Crystal, Symmetry, System, Method, Remark, Computed band gap [eV], measured
PbZnSeTe, P2/m, -, SOGGA, -, 0.00, -
AuHS, Aem2, -, r²SCAN, -, 2.42, -
HfZrSn, Pnma, "(010) surface, 9.6 Å film", r²SCAN, -, 0.00, -
Pt3Ag, R-3m, "(11-20) facet, 5.5 Å thick film", HSE, -, 0.00, -
VO2, P-1, "(100) surface, 4.6 Å film", HSE, -, 2.67, bulk VO2 (P-1): band gap 0.6 eV (infrared micro-reflectance and micro-ellipsometry)
AgAuSn, F-43m, "(110) facet, 6.8 Å thick film", HSE, -, 0.00, -
SrMn2F6, C2/m, -, HSEsol, not the ground state, 4.38, -
Mg2Sn3O8, C2/m, -, MS2, -, 2.87, -
Sr3Zn3CdIn2Ga6, C2, -, SOGGA11, -, 0.00, -
ScSe2, P-1, "nanosheet, 3L", HSE06+D3, -, 2.16, -
LaPd4Hg, F-43m, -, LDA (VWN), -, 0.00, -
CdHgS2, -, "(100) slab, thickness ≈ 10 Å, indexed as {110} in the underlying cubic cell", sX-LDA, -, 1.62, -
YAuAgGa, Imm2, -, HSE, -, 0.00, -
Mg5Rh6Sn, Cmmm, "(010) facet, 13.1 Å thick film", HISS, -, 0.00, -
LiI, Fm-3m, -, HSE, -, 5.32, band gap 6.0 eV
V2W7, P-3m1, "(10-10) facet, 15.2 Å thick film", optB88-vdW, -, 0.00, -
NbCuTe2, P2_1/m, "(010) facet, 5.7 Å thick film", r²SCAN, -, 0.35, -
In7GaSe8, R3m, "nanosheet, 2L", r²SCAN+rVV10, -, 1.49, -
SnSi8C, Cm, "(010) facet, 3.7 Å thick film", HSE, -, 1.26, -
CrPd4, I4/m, -, r²SCAN+SOC, not the ground state, 0.00, -
LuLaO2, R-3m, -, HSE, -, 0.00, -
HgSbAs, R3m, "(11-20) facet, 9.7 Å thick film", HSE, -, 0.60, -
V11Co, Immm, "(001) surface, 18.4 Å film", HSE, -, 0.00, -
Pt3Cu2, R-3m, "(10-11) facet, 9.4 Å thick film", r²SCAN+SOC, -, 0.00, -
CaVGe3, P63/mmc, "(11-20) surface, 6.1 Å film", GGA-PBEsol, -, 0.00, -
CsAlSe2, Ama2, "(110) facet, 11.0 Å thick film", r²SCAN+D4, -, 2.80, -
Sc5Zn4Al, P4/mmm, "(101) facet, 6.5 Å thick film", r²SCAN+rVV10, -, 0.00, -
Ti6Bi2P, P-62m, "(10-10) surface, 6.3 Å film", HSEsol+SOC, -, 0.00, -
Y4Sb2PBi, P4/mmm, -, rVV10, -, 0.00, -
MgCdZnSe3, P6_3mc, "(10-10) facet, 3.6 Å thick film", GGA-PBEsol, -, 2.13, -
SrTa2O6, P-31m, "(11-20) facet, 10.6 Å thick film", HSE, -, 5.88, bulk SrTa2O6 (phase not stated): band gap 4.4 eV (powder)
Rh5Pt2, I4/mmm, "(100) facet, 4.0 Å thick film", HSE, -, 0.00, -